First-principles data

Q: What does HSE give for Pt5PbGe in P4/mmm?
A: The atomic volume is 16.7 Å^3/atom.

Q: What does r²SCAN+D3(BJ) give for Xe in #229 (at 4 GPa)?
A: The atomic volume is 42.6 Å^3/atom.

Q: What does GGA-PBEsol give for ZrPd2NiSi4 in Pm (+2.25% biaxial strain in the (100) plane)?
A: The atomic volume is 14.7 Å^3/atom.

Q: What does rev-vdW-DF2 give for As2Se3 in C2/m?
A: The atomic volume is 24.0 Å^3/atom.
Experimentally, it has a volume of 23.13 Å³/atom (diffraction).